{"compound": "Br", "space_group": "I4/mmm", "method": "LDA (VWN)", "electronic DOS in a window of about ±0.2 eV centered on the Fermi energy [states/eV per atom]": 0.445, "mean Fermi speed [10⁵ m/s]": 12.32}
{"compound": "MgTaAu6", "space_group": "P4/mmm", "system": "biaxially strained by -2.4% in the (100) plane", "method": "r2SCAN meta-GGA", "electronic DOS in a window of about ±0.2 eV centered on the Fermi energy [states/eV per atom]": 0.615, "E_strain [meV per atom]": 2.669, "average of the two in-plane principal stresses (tension taken as positive) [GPa]": -1.405}
{"compound": "CaHgZnSi2", "space_group": "I-4m2", "method": "r2SCAN meta-GGA", "electronic DOS in a window of about ±0.2 eV centered on the Fermi energy [states/eV per atom]": 0.159}
{"compound": "PuFe3B2", "space_group": "P6/mmm", "method": "AM05", "electronic DOS in a window of about ±0.2 eV centered on the Fermi energy [states/eV per atom]": 1.995, "highest spin magnetic moment among all atomic sites [Bohr magnetons]": 0.000}
{"compound": "Ni6AlTe2", "space_group": "I4mm", "system": "-1.5% [001] uniaxial strain", "method": "DFT (PBEsol)", "electronic DOS in a window of about ±0.2 eV centered on the Fermi energy [states/eV per atom]": 0.642, "E_strain [meV per atom]": 0.703, "stress along the uniaxial loading direction (positive for tension) [GPa]": -1.014}
{"compound": "hcp Ru", "space_group": "P63/mmc", "system": "+2.25% shear strain between [1-100] and [0001]", "method": "BEEF-vdW", "electronic DOS in a window of about ±0.2 eV centered on the Fermi energy [states/eV per atom]": 0.886, "mean Fermi speed [10⁵ m/s]": 6.048, "E_strain [meV per atom]": 3.984, "shearing stress [GPa]": 4.060}
{"compound": "UNi2In", "space_group": "Fm-3m", "method": "DFT-LDA", "electronic DOS in a window of about ±0.2 eV centered on the Fermi energy [states/eV per atom]": 1.451, "mean Fermi speed [10⁵ m/s]": 1.924}
{"compound": "RuPt3", "space_group": "Pm-3m", "method": "LDA (VWN)", "electronic DOS in a window of about ±0.2 eV centered on the Fermi energy [states/eV per atom]": 1.527, "mean Fermi speed [10⁵ m/s]": 3.333}
{"compound": "SrMoNO2", "space_group": "P4/mmm", "method": "DFT (PBEsol)", "electronic DOS in a window of about ±0.2 eV centered on the Fermi energy [states/eV per atom]": 0.217}
{"compound": "Al6Te2S", "space_group": "C2/m", "system": "at the lattice parameters of Sc6Te2S", "method": "r2SCAN meta-GGA", "electronic DOS in a window of about ±0.2 eV centered on the Fermi energy [states/eV per atom]": 0.340}
{"compound": "Hf2TiRu", "space_group": "P4/mmm", "system": "-0.75% biaxial strain in the (001) plane", "method": "rVV10", "electronic DOS in a window of about ±0.2 eV centered on the Fermi energy [states/eV per atom]": 1.259, "mean Fermi speed [10⁵ m/s]": 2.919}
{"compound": "TiV3C3", "space_group": "R3m", "system": "biaxially strained by +1.5% in the (0001) plane", "method": "DFT (PBEsol)", "electronic DOS in a window of about ±0.2 eV centered on the Fermi energy [states/eV per atom]": 0.727, "E_strain [meV per atom]": 5.433, "average of the two in-plane principal stresses (tension taken as positive) [GPa]": 5.560}
{"compound": "Mn4AuC2As", "space_group": "P-6m2", "method": "r2SCAN meta-GGA", "remark": "doubtful", "electronic DOS in a window of about ±0.2 eV centered on the Fermi energy [states/eV per atom]": 0.368}
{"compound": "CaCoGe", "space_group": "P4/nmm", "system": "pressure: 6 GPa", "method": "rMS-RPBEl", "electronic DOS in a window of about ±0.2 eV centered on the Fermi energy [states/eV per atom]": 0.547}
{"compound": "SnSe2", "space_group": "R3m", "system": "pressure: 0.5 GPa", "method": "vdW-DF-cx", "electronic DOS in a window of about ±0.2 eV centered on the Fermi energy [states/eV per atom]": 0.408, "mean Fermi speed [10⁵ m/s]": 6.543}
{"compound": "ordered Ta0.5Nb0.5RuCu2", "space_group": "Pmm2", "system": "-1% [001] uniaxial strain", "method": "r2SCAN meta-GGA", "electronic DOS in a window of about ±0.2 eV centered on the Fermi energy [states/eV per atom]": 0.638, "E_strain [meV per atom]": 0.464, "stress along the uniaxial loading direction (positive for tension) [GPa]": -1.201}
{"compound": "Mn2Co5Pt", "space_group": "P4mm", "method": "WC", "electronic DOS in a window of about ±0.2 eV centered on the Fermi energy [states/eV per atom]": 1.008, "spin polarization near the Fermi level [%]": -24.26, "highest spin magnetic moment among all atomic sites [Bohr magnetons]": 3.398}
{"compound": "V3B4", "space_group": "Immm", "method": "HSE06 hybrid DFT", "electronic DOS in a window of about ±0.2 eV centered on the Fermi energy [states/eV per atom]": 0.278}
{"compound": "ordered Ti3In0.5Ga0.5N", "space_group": "P4/mmm", "method": "WC", "remark": "doubtful: the average over energy may be far from the value at the Fermi level itself, and can even change the other way", "electronic DOS in a window of about ±0.2 eV centered on the Fermi energy [states/eV per atom]": 0.969}
{"compound": "Sr2FeWO6", "space_group": "Fm-3m", "measured": "Sr2FeWO6 (P21/c): ordered moment 3.86 μB (for Fe, 10 K, neutron powder diffraction)", "method": "r2SCAN meta-GGA", "electronic DOS in a window of about ±0.2 eV centered on the Fermi energy [states/eV per atom]": 0.181, "spin polarization near the Fermi level [%]": -100, "highest spin magnetic moment among all atomic sites [Bohr magnetons]": 3.839}
{"compound": "Y4Ag2ZnGa", "space_group": "R-3m", "method": "DFT (PBEsol)", "electronic DOS in a window of about ±0.2 eV centered on the Fermi energy [states/eV per atom]": 0.925, "arithmetic mean of the Voigt and Reuss shear moduli [GPa]": 29.49, "E_VRH [GPa]": 77.98, "elastic stiffness coefficient c11 [GPa]": 119.0, "elastic stiffness coefficient c12 [GPa]": 53.83, "elastic stiffness coefficient c13 [GPa]": 47.12}
{"compound": "ordered SrPd2As1.5Sb0.5", "space_group": "P-4m2", "method": "SOGGA", "electronic DOS in a window of about ±0.2 eV centered on the Fermi energy [states/eV per atom]": 0.494}
{"compound": "LuNiSi2", "space_group": "Cmcm", "method": "HLE17", "electronic DOS in a window of about ±0.2 eV centered on the Fermi energy [states/eV per atom]": 0.456}
{"compound": "Zn4NiAuGa2", "space_group": "P4/mmm", "method": "DFT-LDA", "electronic DOS in a window of about ±0.2 eV centered on the Fermi energy [states/eV per atom]": 0.358}
{"compound": "Ba2UCuO6", "space_group": "Fm-3m", "method": "DFT (PBEsol)", "electronic DOS in a window of about ±0.2 eV centered on the Fermi energy [states/eV per atom]": 0.758}
{"compound": "Hf", "space_group": "Im-3m", "method": "PBEsol+SOC", "electronic DOS in a window of about ±0.2 eV centered on the Fermi energy [states/eV per atom]": 1.768, "mean Fermi speed [10⁵ m/s]": 4.050}
{"compound": "ordered Zr0.5Ti0.5Ir3", "space_group": "Fm-3m", "system": "-0.8% [001] uniaxial strain", "method": "revTPSS", "electronic DOS in a window of about ±0.2 eV centered on the Fermi energy [states/eV per atom]": 0.725}
{"compound": "Na2LiNiH6", "space_group": "Fm-3m", "system": "pressure: 6 GPa", "method": "v2-sregTM", "electronic DOS in a window of about ±0.2 eV centered on the Fermi energy [states/eV per atom]": 0.260}
{"compound": "P3-type NaVS2", "system": "-2% [11-20] uniaxial strain", "method": "DFT (PBEsol)", "remark": "not the ground state", "electronic DOS in a window of about ±0.2 eV centered on the Fermi energy [states/eV per atom]": 0.928, "mean Fermi speed [10⁵ m/s]": 0.950, "spin polarization near the Fermi level [%]": 96.95, "highest spin magnetic moment among all atomic sites [Bohr magnetons]": 1.806, "E_strain [meV per atom]": -1.009, "stress along the uniaxial loading direction (positive for tension) [GPa]": -0.326}
{"compound": "RhCo3Ni2", "space_group": "Amm2", "method": "optB88-vdW", "electronic DOS in a window of about ±0.2 eV centered on the Fermi energy [states/eV per atom]": 0.945, "spin polarization near the Fermi level [%]": -52.76, "highest spin magnetic moment among all atomic sites [Bohr magnetons]": 1.722}
{"compound": "W2Si3C5", "space_group": "Imm2", "system": "+3% strain along [010], no Poisson relaxation", "method": "r2SCAN meta-GGA", "electronic DOS in a window of about ±0.2 eV centered on the Fermi energy [states/eV per atom]": 0.358, "E_strain [meV per atom]": 11.86, "stress along the uniaxial loading direction (positive for tension) [GPa]": 10.75}
{"compound": "LaZn2", "space_group": "Imma", "system": "biaxially strained by -0.75% in the (010) plane", "method": "DFT (PBEsol)", "electronic DOS in a window of about ±0.2 eV centered on the Fermi energy [states/eV per atom]": 0.787, "E_strain [meV per atom]": 1.050}